DFT results

As measured, Bi2Te3 (R-3m) has a band gap of 0.15 eV (rhombohedral tetradymite, spectroscopy). At the HSE06@PBE level, Bi2Te3 (R-3m) shows a calculated band gap of 0.53 eV.

At the GGA-PBE level, LuNi₂B₂C (#139) (at p = 4 GPa) shows a volumetric change of -1.993 %.

At the PET-OMat-S (machine-learned potential) level, InAlPAs (R3m) (+3% biaxial strain in the (0001) plane) shows an energy relative to the unstrained structure of 17.32 meV per atom and an avg. in-plane stress (+ = tension) of 3.550 GPa.

At the GW (G0W0@PBE) level, Al₂CS (#156) shows a calculated band gap of 2.52 eV.

Experiment gives GeO2 (P3121) a formation enthalpy of -551 kJ/mol (hexagonal, 298 K). At the LDA level, α-quartz GeO₂ (#152) (remark: doubtful: it includes the strain energy of another functional's geometry) shows an enthalpy of formation of -1.90 eV atom⁻¹.

At the MACE-MPA-0 (machine-learned potential) level, AgCuIn (#156) shows an average volume per atom of 17.6 Å^3/atom.

According to r²SCAN, TaWTe₈ (#89) (-1.5% strain applied along the [001] axis) has an average volume per atom of 29.7 Å^3/atom.

Measurements on LaAl2 (Fd-3m) find a bulk modulus of 69 GPa. According to PET-OMat-S (machine-learned potential), cubic Laves phase LaAl₂ has a bulk modulus B of 63 GPa.

At the PET-OMAD-S (machine-learned potential) level, In₃GaAs₂Sb₂ (#115) (biaxially strained by -0.75% in the (001) plane) shows an average volume per atom of 29.7 Å^3/atom.

At the GGA-PBE level, CoH (Fm-3m) shows an average DOS within approximately ±0.2 eV of the Fermi level of 0.633 states/eV per atom, a Fermi velocity averaged over the Fermi surface of 3.470 10⁵ m/s, a spin polarization near E_F of -56.86 %, a G_H of 113.3 GPa, a Young's modulus (Voigt–Reuss–Hill average) of 288.1 GPa and an elastic modulus C11 of 350.1 GPa.

According to GGA-PBEsol, a sheet of ordered Hf₀.₅Ti₀.₅S₂ has a VBM depth below vacuum of 6.10 eV.

At the GGA-PBE level, InGa₂P₂As (#44) shows a calculated E_g^dir of 0.699 eV.

According to LDA, CdZnSSe (P3m1) (on the lattice of MgZnSSe) has a reciprocal of the direction-averaged inverse hole effective mass of 0.294 m_0.

At the GLLB-SC level, HfTi3O8 (Immm) (+0.75% biaxial strain in the (001) plane) (remark: doubtful) shows a CBM effective mass of 1.36 m_0.

In experiments on unstrained CuFeSe2 (P-42c), the volume is 21.12 Å³/atom (diffraction). According to PET-OMat-S (machine-learned potential), CuFeSe₂ (#156) (biaxially strained by -1.5% in the (0001) plane) has an average volume per atom of 21.0 Å^3/atom.

At the GFN1-xTB (tight binding) level, ordered W₀.₇₅Mo₀.₂₅Se₂ (#25) (biaxially strained by -1.5% in the (010) plane) (remark: doubtful: it relaxed to a cell whose proportions differ from the given one's by over 8%) shows a reciprocal of the direction-averaged inverse hole effective mass of 0.921 m_0, an energy relative to the unstrained structure of 5.220 meV per atom and an avg. in-plane stress (+ = tension) of -3.008 GPa.